Crystal & Space group & Case & Functional & Remark & Atomic volume [Å³/atom] & experimental value \\
\hline
Si2CGe & R3m & +3% uniaxial strain along [0001] & PET-OMat-S (machine-learned potential) & - & 15.4 & - \\
RbCdScN$_2$ & P$\bar{4}$m2 & - & MACE-MPA-0 (machine-learned potential) & - & 22.0 & - \\
cubic GeTe & Fm-3m & - & DFT-PBE & - & 27.0 & volume 27.27 Å³/atom (diffraction) \\
GeSi$_2$O$_6$ & C222 & (001)-plane biaxial strain: -0.5% & rigid-ion Morse (force field) & - & 14.8 & - \\
Cd3SSe2 & P-3m1 & at 3 GPa & DFT-PBE & - & 21.8 & - \\
rubidium auride & Pm$\bar{3}$m & - & DFT-r2SCAN & - & 34.4 & volume 34.64 Å³/atom (diffraction) \\
As2Os2O7 & Fd-3m & - & SevenNet-0 (machine-learned potential) & - & 11.8 & - \\
ordered Hg$_{0.5}$Zn$_{0.5}$S & Cm & (010)-plane biaxial strain: +1.5% & Stillinger-Weber (force field) & - & 22.7 & - \\
CdBeV$_4$O$_8$ & F$\bar{4}$3m & - & DFT (LDA) & - & 9.4 & - \\
Sn & Pm-3m & - & PET-MAD-S 1.6 (machine-learned potential) & - & 28.6 & Sn (I41/amd): volume 27.06 Å³/atom (298 K, diffraction) \\
rutile vanadium dioxide & P4$_2$/mnm & - & PET-OMat-S (machine-learned potential) & doubtful: it relaxed to a cell whose proportions differ from the given one's by over 8% & 10.3 & volume 9.77 Å³/atom (diffraction) \\
Al$_4$PAs$_2$Sb & R3m & ε_[0001] = -0.5%, uniaxial & DFT-r2SCAN & - & 23.7 & - \\
LiSnN & P63mc & - & DFT-r2SCAN & - & 15.1 & - \\
wurtzite zinc telluride & P6$_3$mc & - & DFT-r2SCAN & - & 28.3 & volume 27.59 Å³/atom (diffraction) \\
titanium orthosilicate & I4$_1$md & (100)-plane biaxial strain: +0.75% & rigid-ion Morse (force field) & - & 9.5 & - \\
NaNdO$_2$ & I4$_1$/amd & - & DFT-PBE & not the ground state; doubtful: the run may have ended in a false, metastable or unconverged electronic or spin state & 15.5 & - \\
Ge$_2$SiC & R3m & at 4 GPa & DFT-PBE & - & 15.5 & - \\
Sr$_2$MgReO$_6$ & Fm$\bar{3}$m & - & DFT-PBE & - & 12.7 & Sr2MgReO6 (I4/mmm): volume 12.30 Å³/atom (diffraction) \\
TiNiGe & Pnma & (010)-plane biaxial strain: +1.2% & DFT-PBEsol & - & 13.7 & - \\
Eu$_3$Co$_3$Ga & Cmcm & - & PBE+U & - & 21.9 & - \\
KFe$_2$As$_2$ & I4/mmm & - & MACE-MPA-0 (machine-learned potential) & - & 20.0 & - \\
ordered Ta$_{1.5}$Nb$_{1.5}$Ga & Pmm2 & ε_[100] = -3%, uniaxial & PET-OMAD-S (machine-learned potential) & - & 16.6 & - \\
IrAgGa$_6$ & P$\bar{6}$m2 & at 2 GPa & DFT-PBEsol & - & 16.8 & - \\
antifluorite magnesium germanide & - & at 1 GPa & DFT-PBE & - & 21.6 & - \\